Computed values

r2SCAN+rVV10 predicts that MoTeS (R3m) has a mean atomic volume of 21.3 Å3/atom. r2SCAN predicts that ZnNi<sub>6</sub>W (No. 65) has a formation enthalpy of -0.06 eV atom⁻¹. r2SCAN+U gives CaLaMnSbO6 (Pc) a computed direct gap E<sub>g</sub>^dir of 2.48 eV and a computed E<sub>gap</sub> with SO coupling of 2.48 eV. r2SCAN+rVV10 gives TiLa<sub>3</sub>O (111) (No. 221) an E<sub>vac</sub> − E<sub>F</sub> of 3.22 eV. HSE06 predicts that Zn<sub>26</sub>CdO<sub>27</sub> (No. 216) has a formation enthalpy of -1.51 eV atom⁻¹. r2SCAN+rVV10 predicts that the β-K2SO4-type dirubidium molybdate(001) surface has a surface formation energy of 0.34 J/m². r2SCAN+rVV10 gives Sb<sub>4</sub>Se<sub>3</sub>S<sub>3</sub> (No. 26) a static dielectric constant for point-charge screening of 60.3. r2SCAN gives BeTa<sub>4</sub>B<sub>3</sub> (013) (No. 38) a surface formation energy of 3.71 J/m². r2SCAN+U+rVV10 predicts that CoS<sub>2</sub>C<sub>2</sub>N<sub>2</sub> (No. 12) has a largest local moment of 2.48 Bohr magnetons, a magnetic polarization J of 0.00 T and an energy of the lowest non-ferromagnetic order relative to the ferromagnetic state of -3 meV per magnetic atom. As measured, CoS2C2N2 (C2/m) has an ordered moment of 3.018 μB (for Co, 1.5 K, powder neutron diffraction). r2SCAN gives ilmenite TiFeO<sub>3</sub> (0001) a surface formation energy of 0.70 J/m². r2SCAN gives Lu2MgNi9 (R3m) a shear modulus μ of 71 GPa and an E-modulus of 186 GPa. r2SCAN gives BiPdLi (No. 216) a magnetization M of 0.00 Bohr magnetons per atom. r2SCAN gives the (11-20) surface of HfTiAl (P63/mmc) (remark: on (11−20), O next to Hf and Ti, H to Al, Hf and Ti) a dissociative chemisorption energy of H<sub>2</sub>O with fragments on neighbouring sites at the r²SCAN level of -3.07 eV. r2SCAN gives BeCN<sub>2</sub> (No. 119) a B<sub>0</sub> of 126 GPa. RPBE gives Dy<sub>2</sub>Tb<sub>3</sub>S<sub>6</sub> (No. 12) a RPBE adsorption energy of N of 0.60 eV. band alignment in G0W0 (on r2SCAN's bands) gives the (100) surface of KAlF4 (P21/m) (atoms: as cut) an E<sub>vac</sub> − E<sub>VBM</sub> at the G0W0 level of 8.32 eV and a depth of the G0W0 quasiparticle conduction band edge below the vacuum level of -4.10 eV. r2SCAN predicts that a dilute Se solute in CoNi7Si8 (P-1) has a solution energy of Se on the Si site of 1.07 eV, a ΔH<sub>sol</sub>(Se on Si site) at saturation of 1.68 eV and a change in supercell volume on replacing one silicon atom with selenium of 5.4 Å3. HSE06 gives BaSi<sub>7</sub>P<sub>10</sub> (No. 1) a computed direct gap E<sub>g</sub>^dir of 1.48 eV and a computed E<sub>gap</sub> with SO coupling of 1.37 eV. r2SCAN+rVV10 gives YCsS<sub>4</sub> (No. 125) a mean atomic volume of 25.2 Å3/atom. r2SCAN0 gives ScPr<sub>7</sub>Cs<sub>24</sub>O<sub>24</sub> (No. 8) (remark: 4f levels left out) a computed band gap E<sub>g</sub> of 4.18 eV. HSE06 gives Nb<sub>3</sub>Rb<sub>2</sub>F<sub>9</sub> (No. 12) a computed direct gap E<sub>g</sub>^dir of 2.24 eV. r2SCAN+D4 predicts that Ga3AlSe4 (P63mc) has a shear modulus μ of 19 GPa and an E-modulus of 46 GPa. HSE06 gives CsAuI2Br (I4/mmm) a computed direct gap E<sub>g</sub>^dir of 0.79 eV. r2SCAN gives Ni<sub>6</sub>Zr<sub>2</sub>Si (No. 12) a formation enthalpy of -0.57 eV atom⁻¹. r2SCAN predicts that NbHfB<sub>3</sub> (151) (No. 63) has a surface formation energy of 3.17 J/m². r2SCAN predicts that Au<sub>5</sub>GeO<sub>4</sub> (10-2) (No. 14) has a surface formation energy of 0.45 J/m². r2SCAN predicts that RbCO<sub>2</sub>N<sub>6</sub> (No. 2) has a formation enthalpy of 0.00 eV atom⁻¹. r2SCAN+rVV10 gives CuBa<sub>2</sub>O<sub>4</sub> (No. 139) a formation enthalpy of -2.01 eV atom⁻¹. r2SCAN+rVV10 gives Ta8W (I4/mmm) a mean atomic volume of 17.6 Å3/atom. r2SCAN predicts that PtNiLa<sub>2</sub> (No. 38) has a B<sub>0</sub> of 74 GPa. r2SCAN+rVV10 gives VHfGe (No. 129) (remark: the magnetic order is undecided) a magnetization M of 0.00 Bohr magnetons per atom. r2SCAN gives a neutral N vacancy in Ba3BiN (P63/mmc) (N-rich) a defect formation enthalpy ΔH<sub>f</sub> of 2.83 eV.